Computed values

ScAsTe, (010)-cut slab, ~8 Å thick, indexed on the ordered crystal's axes, outermost As replaced by Bi
functional: DFT (PBEsol)
electronic DOS in a window of about ±0.2 eV centered on the Fermi energy: 0.734 states/eV per atom

Zr4AuGa (P4/mcc, #124), neutral Au antisite on the Zr site (AuZr), 24 atoms per supercell, pure elements as reference
functional: DFT-LDA
remark: doubtful: it includes the strain energy of another functional's geometry
formation energy E_f: 0.13 eV

InAlPAs (I212121, #24), S incorporated on the As sublattice (SAs), 1 out of 10
functional: r2SCAN meta-GGA
calculated largest energy gap near the Fermi level: 1.701 eV
calculated E_gap (HOMO-LUMO): 0.000 eV

Ga2Al2N3P (R3m, #160), (11-20) face, 8.2 Å thick
functional: r2SCAN+SOC
ionization potential (IP): 4.72 eV

Pt3Sn (P63/mmc, #194)
functional: vdW-DF2
electronic DOS in a window of about ±0.2 eV centered on the Fermi energy: 0.567 states/eV per atom

Co2Fe (I4/mcm, #140), (101) face, 8.6 Å thick
functional: DFT (PBEsol)
average nearest-neighbor distance: 2.289 Å
vertical distance between the film's topmost and bottommost nuclei: 7.832 Å
shortest nearest-neighbor distance: 2.236 Å

Ti3WZn2 (P4/mmm, #123), Hg incorporated on the Zn sublattice (HgZn), 1 out of 8
functional: DFT (PBEsol)
substitutional energy: 0.14 eV

Pt3Si (C2/m, #12)
functional: MS-PBEl
electronic DOS in a window of about ±0.4 eV centered on the Fermi energy: 0.344 states/eV per atom

Pb3SSe2 (P21/m)
functional: r2SCAN meta-GGA
calculated lowest direct band-gap energy E_dir: 0.683 eV

InAl5SbAs5 (Pm)
functional: DFT (PBEsol)
average volume per atom: 24.7 A^3/atom

Ga3PAs2 (C2221, #20), (110) face, 5.3 Å thick
functional: WC
remark: doubtful: the cells may differ in a second way, such as a distortion that only some of them made, so their differences needn't come from the stated change
E_vac − E_CBM: 3.45 eV

Co2Ni (I41/amd, #141), (001) face, 20.7 Å thick
functional: DFT (PBEsol)
electronic DOS in a window of about ±0.2 eV centered on the Fermi energy: 1.095 states/eV per atom
spin polarization ratio near the Fermi energy: -73.56 %
maximum local spin moment: 1.909 μ_B

Cs2Rh2NiS4 (Fmmm, #69)
functional: DFT (PBEsol)
remark: without LO-TO splitting
maximum zone-center phonon frequency (no LO-TO splitting): 391 cm^-1

MgZn3O4 (I4/mmm, #139), (100) face, 10.6 Å thick
functional: rigid-ion Morse (force field)
specific surface energy: 1.03 J/m^2

Ba2Cu2O3 (C2/m), (100) surface, 19.4 Å film
functional: DFT (PBEsol)
ionization potential (IP): 3.45 eV

La5IrGa2 (Pbam), (010) surface, 6.0 Å film
functional: r2SCAN meta-GGA
specific surface energy: 0.82 J/m^2

Y3Co2Sn3 (C2/m, #12), (010) face, 6.5 Å thick
functional: r2SCAN meta-GGA
specific surface energy: 1.53 J/m^2

NbW4S5Se5 (Cm, #8), ultrathin sheet, 1 layer thick
functional: rVV10
remark: doubtful
electron work function: 5.60 eV

TiNbGe (P-62m, #189)
functional: MACE-MPA-0 (machine-learned potential)
modulus of rigidity (Hill average): 96.45 GPa
modulus of elasticity (Hill average): 246.3 GPa
stiffness matrix element C11: 296.4 GPa
stiffness matrix element C12: 121.0 GPa
stiffness matrix element C13: 135.5 GPa
stiffness matrix element C33: 278.6 GPa

Sr2CaSnTe4 (P2/m), neutral Ca vacancy, 32-atom cell, from the pure elements
functional: DFT (PBEsol)
formation energy E_f: 5.30 eV

Zr2MoRh (Fm-3m, #225)
functional: PET-MAD-S 1.6 (machine-learned potential)
lowest optical-branch frequency at the BZ center (negative for an imaginary mode): 153.7 cm^-1

Ti5NbC3N3 (P3m1), P substituting for N (site 3 of 3), 1 in 12
functional: HISS
electronic DOS in a window of about ±0.4 eV centered on the Fermi energy: 0.263 states/eV per atom

PbSnO3 (lead metastannate) (I4/mcm, #140)
functional: DD-r2SCANH
calculated Eg: 3.49 eV
measured: PbSnO3 (Fd-3m): band gap = 2.8 eV (powder, UV-vis diffuse reflectance)

YPt4GaAl2 (R-3m), Zn substituting for Ga, 1 in 4
functional: r2SCAN meta-GGA
electronic DOS in a window of about ±0.4 eV centered on the Fermi energy: 0.250 states/eV per atom